Simulation summary

DFT-PBE predicts that TiCoSi (Pnma) (-3% uniaxial strain along [010]) has a volume of 13 Å³ per atom.
DFT-PBEsol predicts that rutile-type ruthenium(IV) oxide (-1.2% biaxial strain in the (001) plane) has a volume of 10 Å³ per atom. Measurements on unstrained RuO2 (P42/mnm) find a volume of 10.46 Å³/atom (diffraction).
DFT-PBEsol predicts that ordered Zr0.5Ti0.5O2 (C2/m) (+2.4% uniaxial strain along [010]) has a volume of 13 Å³ per atom.
PET-OMat-S (machine-learned potential) predicts that Ti4Si3Ge (Pmmm) (-2% biaxial strain in the (010) plane) has a volume of 15 Å³ per atom.
DFT-PBEsol gives TaNbO5 (Pmc21) (-2.25% biaxial strain in the (001) plane) a volume of 17 Å³ per atom.
MACE-MPA-0 (machine-learned potential) gives VNbO4 (Cmmm) (+1% biaxial strain in the (100) plane) a volume of 12 Å³ per atom.
SevenNet-0 (machine-learned potential) predicts that Pb2BiTaO6 (P4/mmm) has a volume of 16 Å³ per atom.
PBE+D3(BJ) gives Hg2PBr (R3m) a volume of 30 Å³ per atom.
DFT-r2SCAN gives SnHgSeTe (Pm) a volume of 28 Å³ per atom.
DFT-PBE predicts that hexagonal manganese telluride has a volume of 23 Å³ per atom. Experimentally, it has a volume of 25.70 Å³/atom (300 K, diffraction).
DFT (LDA) gives InAg3Li4S4 (P-43m) a volume of 18 Å³ per atom.
DFT-r2SCAN predicts that TaMo (Cmmm) has a volume of 17 Å³ per atom.